Calculated properties

[the study of adsorption in BEEF-vdW (on RPBE's structures)] ε1-Cu3Ge, (100) facet, slab: large: BEEF-vdW ensemble spread of the S* binding energy = 0.14 eV
[PBEsol] FeB-type YPt (Pnma): heat of formation = -1.23 eV atom⁻¹ [lab value: formation enthalpy -208 kJ/mol (powder, direct synthesis calorimetry at 1473 K)]
[the study of a molecule's splitting in DFT (r2SCAN, on a path from the gas that only a learned potential relaxed)] monoclinic Re2ScO6 (P2_1/c), (11-1) facet (remark: on (11−1)): r2SCAN H2(g) dissociative chemisorption barrier = 0 eV
[r2SCANh] triclinic Ga7Ag8YO16 (P1): volume per atom = 14.0 Å^3/atom